Computed values

r2SCAN+rVV10 run on C₂H₅N₇O₄ (space group P2₁/c), at 1.5 GPa finished: cell volume per atom = 8.5 Å³ per atom [experiment: C2H5N7O4 (P21/c) at ambient pressure: volume 9.37 Å³/atom (153 K, diffraction)]
DFT (LDA) run on La2Cr2C3 (space group C2/m) finished: density of states N(E) averaged over approximately EF ± 0.2 eV = 0.682 states/eV per atom
DFT (LDA) run on AlO₆RuSr₂ (space group Fm3̄m) (remark: not the ground state) finished: density of states N(E) averaged over approximately EF ± 0.2 eV = 0.537 states/eV per atom, DOS spin polarization near EF = -3.34 %, maximum local spin moment = 0.852 μ_B
LAK run on B₂Hf₃ (space group P4/mbm) finished: density of states N(E) averaged over approximately EF ± 0.2 eV = 0.863 states/eV per atom
DFT-r2SCAN run on CaMn2C2 (space group Fddd), no spin finished: density of states N(E) averaged over approximately EF ± 0.2 eV = 1.009 states/eV per atom
DFT-HSE06 run on BaBi₂Se₆ (space group P3̄1m) (remark: doubtful) finished: density of states N(E) averaged over approximately EF ± 0.2 eV = 0.249 states/eV per atom
DFT-r2SCAN run on Ir₂Ta (space group Pnma) finished: formation energy per atom = -0.67 eV/atom
r2SCAN+D3(BJ) run on SiSe2 (space group P21/c) finished: formation energy per atom = -0.50 eV/atom [experiment: SiSe2 (Ibam): formation enthalpy -180 kJ/mol (298 K, thermochemical tables)]
SevenNet-0 (machine-learned potential) run on AgMnSc₂ (space group P4/mmm) finished: bulk modulus K = 54 GPa
DFT (LDA) run on AgZn5 (space group Cmmm) finished: lowest zone-centre optic mode frequency (negative when imaginary) = 100.8 cm-1
DFT-HSE06 run on calcium sulfide (space group P6₃/mmc) finished: cell volume per atom = 28.3 Å³ per atom [experiment: CaS (Fm-3m): volume 23.03 Å³/atom (diffraction)]
DFT-PBEsol run on barium titanium sulfide (space group P3m1) finished: hole effective mass (harmonic mean over directions) = 0.956 m₀, arithmetic mean of the Voigt and Reuss shear moduli = 23.72 GPa, Young's modulus E in the Hill approximation = 63.64 GPa, elastic stiffness constant C11 = 97.62 GPa, elastic stiffness constant C12 = 63.82 GPa